GaInNAs (space group P3m1, No. 156), (11-20) surface, film 5.6 angstroms in thickness by PET-MAD-S 1.6 (machine-learned potential) -> specific surface energy 0.70 J/m²
MoHfP (space group P-62m, No. 189), (10-10) surface, film 11.9 angstroms in thickness by GGA-PBEsol -> specific surface energy 2.54 J/m²
BiCuS2 (space group Pnma, No. 62) by PBEsol+D3 -> computed band-gap energy 0.49 eV [experimental value: band gap 1.65 eV]
Ti2Ni (space group Fm-3m, No. 225) by GGA-PBEsol -> density of states within about 0.4 eV of the Fermi energy 1.573 states/eV per atom
Lu4O3S3 (space group Pm, No. 6) by MACE-MPA-0 (machine-learned potential) -> volume 18.4 Å^3/atom
CaLiP (space group P-62m, No. 189), (10-10) surface, film 18.0 angstroms in thickness by GGA-PBEsol -> ionisation energy 2.88 eV
CdMg3Se2Te2 (space group Cmm2) by PBE+D3(BJ) -> conduction-band effective mass 0.14 m_e
zinc-blende CdSe (space group F-43m, No. 216), (110) surface, film 4.3 angstroms in thickness by GGA-PBEsol -> E_vac − E_CBM 3.83 eV [experimental value: CdSe (wurtzite, P63mc): electron affinity 4.95 eV (300 K)]
Ba2BiTaO6 (space group I4/m), neutral O vacancy (5-fold site), 30-atom cell by GGA-PBE -> average outward breathing displacement of the defect's nearest neighbours 0.095 angstrom, maximum change in position of a host atom 0.274 angstrom
Cd2SeTe (space group P3m1), (11-20) surface, 4.5 Å film by HSE06@PBE -> computed band-gap energy 2.86 eV
W3HfO8 (space group Pmmm, No. 47) by GGA-PBEsol -> density of states within about 0.4 eV of the Fermi energy 0.453 states/eV per atom
Ni3Hf (space group R-3m, No. 166), (0001) surface, film 19.0 angstroms in thickness by r2SCAN+rVV10 -> density of states within about 0.2 eV of the Fermi energy 0.259 states/eV per atom
InSb-I, (110) surface, film 7.0 angstroms in thickness by r2SCAN+rVV10 -> computed min. direct gap 1.026 eV [experimental value: bulk InSb (zinc blende, F-43m): band gap 0.24 eV]
Sn2SeO3 (space group R-3m, No. 166) by MACE-MPA-0 (machine-learned potential) -> ΔEf -1.27 eV atom⁻¹
TaGeSi (space group P3_212, No. 153), (0001) surface, film 8.9 angstroms in thickness by PET-MAD-S 1.6 (machine-learned potential) -> specific surface energy 1.98 J/m²
ordered Si0.5Ge2.5N4 (space group Pm, No. 6), neutral missing N atom (site 1 of 8), 28-site supercell by GGA-PBEsol -> average outward breathing displacement of the defect's nearest neighbours -0.091 angstrom, maximum change in position of a host atom 0.339 angstrom